{"formula": "Au1 C4 Rh5", "sg": "P3", "xc": "r2SCAN meta-GGA", "mass density [g cm⁻³]": 9.93, "energy relative to competing phases [meV per atom]": 79, "total density of states (TDOS) at EF [per eV per atom]": 0.75}
{"formula": "Li2 N11 Sc6 V2 Y1 Zr1", "sg": "Pm", "xc": "r2SCAN meta-GGA", "total magnetic moment per atom [μB/atom]": 0.06}
{"formula": "Cr1 In1 O3", "sg": "R3c", "xc": "r2SCAN meta-GGA", "maximum atomic magnetic moment μ_max [μ_B]": 2.42, "μ_0M_s [T]": 0.00, "E(lowest non-FM order) − E(FM) [meV per magnetic atom]": -1, "observed": "Cr1 In1 O3 (Pnma): ordered moment 2.5 μB (for Cr, 1.5 K, neutron powder diffraction)"}
{"formula": "As3 Mn3 Mo1", "sg": "Cm", "xc": "r²SCAN+rVV10", "theoretical Eg [eV]": 0.00}
{"formula": "Fe2 Sn13", "sg": "P-1", "xc": "r²SCAN+DMFT at 600 K with a fixed double counting, paramagnetic", "DMFT gap in the paramagnetic phase [eV]": 0.0, "DMFT mass enhancement": 1.24, "coefficient of the T-linear electronic heat capacity per formula unit in DMFT [mJ/(mol K²)]": 21.3, "largest DMFT instantaneous local moment m_inst along the spin quantisation axis [μ_B]": 1.78, "largest screened local moment along one axis from paramagnetic DMFT [μ_B]": 0.41}
{"formula": "Cu2 Ni1 O4", "sg": "C2/c", "xc": "G₀W₀@HSE06", "minimum spin-conserving direct band gap (HSE06+G0W0) [eV]": 1.77, "splitting between majority- and minority-spin conduction band edges in HSE06-based G0W0 [eV]": 0.00, "HSE06+G0W0 band gap [eV]": 1.77, "VBM exchange splitting ΔEex (G₀W₀/HSE06) [eV]": 0.00}
{"formula": "Ba2 O5 Sr3", "sg": "Immm", "xc": "r2SCAN meta-GGA", "E_form [eV atom⁻¹]": -2.87}
{"formula": "VS2", "sg": "I-4m2", "xc": "r²SCAN+rVV10", "mass density [g cm⁻³]": 3.57, "energy relative to competing phases [meV per atom]": 59, "cohesive energy (E_coh) [eV atom⁻¹]": 4.70, "total density of states (TDOS) at EF [per eV per atom]": 0.36}
{"formula": "Ga6B", "sg": "P1", "xc": "r2SCAN meta-GGA", "E_form [eV atom⁻¹]": 0.07}
{"formula": "CdBeSe2", "sg": "Pna21", "case": "(210) surface", "xc": "r2SCAN meta-GGA", "E_surf [J/m2]": 0.39}
{"formula": "Y2SbS3", "sg": "P-3m1", "xc": "r²SCAN+rVV10", "E_form [eV atom⁻¹]": -1.91}
{"formula": "La1 O4 Sb1", "sg": "P21/c", "xc": "r²SCAN+rVV10", "mass density [g cm⁻³]": 6.19, "cohesive energy (E_coh) [eV atom⁻¹]": 5.70}
{"formula": "Mg1 P1 Te1 Y1", "sg": "Pnma", "xc": "r²SCAN+rVV10", "bulk modulus B [GPa]": 67}
{"formula": "Bi1 Li3 O4", "sg": "P42/mnm", "xc": "r2SCAN meta-GGA", "E_form [eV atom⁻¹]": -1.68}
{"formula": "InSe", "sg": "I4/m", "case": "(301) surface", "xc": "r²SCAN+rVV10", "E_surf [J/m2]": 0.57}
{"formula": "N2 Ti1 Y2", "sg": "C2", "xc": "r2SCAN meta-GGA", "total magnetic moment per atom [μB/atom]": 0.01}
{"formula": "As4 Hf1 Ni4", "sg": "P4/m", "xc": "r²SCAN+rVV10", "total magnetic moment per atom [μB/atom]": 0.00}
{"formula": "Ge1 Mg1 O3", "sg": "C2/m", "xc": "HSE06 hybrid DFT", "theoretical Eg [eV]": 5.52, "observed": "Ge1 Mg1 O3 (Pbca): optical gap 5.68 eV (polycrystal, 295 K, diffuse reflectance)"}
{"formula": "Al1 Cr1 Ga2 Ru4(001) slab", "sg": "P4/mmm", "xc": "r2SCAN meta-GGA", "E_surf [J/m2]": 2.60}
{"formula": "ZnGeF4", "sg": "Pnma", "xc": "PET-MAD, harmonic, on a structure that the potential relaxed and DFT didn't", "MLIP-predicted lowest ω_opt(Γ) (< 0 if imaginary) [cm-1]": 26, "highest zone-centre mode wavenumber from an ML force field neglecting LO/TO splitting [cm-1]": 553, "lowest vibrational wavenumber among modes that double the unit cell (machine-learned force field, negative when imaginary) [cm-1]": 20, "upper limit of the phonon spectrum predicted by an ML potential [cm-1]": 563}
{"formula": "Ir1 O6 Y1 Zr1", "sg": "Pbca", "xc": "r2SCAN meta-GGA", "mass density [g cm⁻³]": 7.25, "energy relative to competing phases [meV per atom]": 51, "cohesive energy (E_coh) [eV atom⁻¹]": 6.39}
{"formula": "PaUOs4", "sg": "F-43m", "xc": "r2SCAN meta-GGA", "total magnetic moment per atom [μB/atom]": 0.41}
{"formula": "O6 Os2 Ru1(110) slab", "sg": "P42/mnm", "xc": "r2SCAN meta-GGA", "E_surf [J/m2]": 1.49}
{"formula": "K1 O6 U2", "sg": "P4mm", "xc": "r²SCAN+U", "E(lowest non-FM order) − E(FM) [meV per magnetic atom]": -12}
{"formula": "MgMn2Al", "sg": "Fm-3m", "xc": "r2SCAN meta-GGA", "total magnetic moment per atom [μB/atom]": 1.80}
{"formula": "Cr2 N1", "sg": "P-31m", "case": "double counting: fixed, bands: r2scan, kelvin: 600", "xc": "r²SCAN+DMFT at 600 K with a fixed double counting, paramagnetic", "DMFT gap in the paramagnetic phase [eV]": 0.0, "largest screened local moment along one axis from paramagnetic DMFT [μ_B]": 0.68, "largest DMFT instantaneous local moment m_inst along the spin quantisation axis [μ_B]": 2.14, "observed": "Cr2 N1 (P-31m): band gap 0 eV (metallic, no gap)"}
{"formula": "Nb1 Se4 Sn1", "sg": "P312", "xc": "r²SCAN+rVV10", "remark": "the magnetic order is undecided", "maximum atomic magnetic moment μ_max [μ_B]": 0.56, "μ_0M_s [T]": 0.07, "magnitude of the spin polarization at the Fermi level [%]": 28}
{"formula": "As2TeSeS", "sg": "P21/m", "xc": "optB86b-vdW", "total magnetic moment per atom [μB/atom]": 0.00}
{"formula": "Cd3 Fe4 Ga4 Mn1 S16", "sg": "P1", "xc": "r2SCAN meta-GGA", "remark": "the magnetic order is undecided", "total magnetic moment per atom [μB/atom]": 0.18}
{"formula": "Co1 N1 Ti1", "sg": "P4/nmm", "xc": "r2SCAN meta-GGA", "cell volume per atom [Å^3/atom]": 10.2}
{"formula": "Bi2 Sn1 Te5", "sg": "R-3m", "xc": "r²SCAN+rVV10", "mass density [g cm⁻³]": 7.24, "energy relative to competing phases [meV per atom]": 32, "cohesive energy (E_coh) [eV atom⁻¹]": 2.85, "total density of states (TDOS) at EF [per eV per atom]": 0.14}
{"formula": "As2 Ba1 Ga2", "sg": "P21/c", "xc": "the learned potential PET-MAD, at its own relaxed structure and not DFT's", "MLIP-relaxed volume [Å^3/atom]": 26.63, "MLIP formation energy (MLIP-relaxed structures) [eV atom⁻¹]": -0.770, "formation energy with respect to competing phases, with relaxations and energies from the same ML interatomic potential [meV per atom]": 38}